Computed values

| Compound | Space group | System | measured | Method | Volume [Å³/atom] |
|---|---|---|---|---|---|
| Fe₂Pt₂NiAuCu₂ | P4̄m2 | m/n superlattice, m = 2, n = 2 | - | DFT (LDA) | 13 |
| Mn₂Co₂SiGe | P3̄m1 | m/n superlattice, m = 2, n = 2 | - | DFT-PBEsol | 11 |
| Sr₂MgZnP₂F₂ | P4̄m2 | m/n superlattice, m = 1, n = 1 | - | DFT-HSE06 | 19 |
| antiperovskite Sc3InN | Pm-3m | - | volume = 17.60 Å³/atom (diffraction) | MACE-MPA-0 (machine-learned potential) | 18 |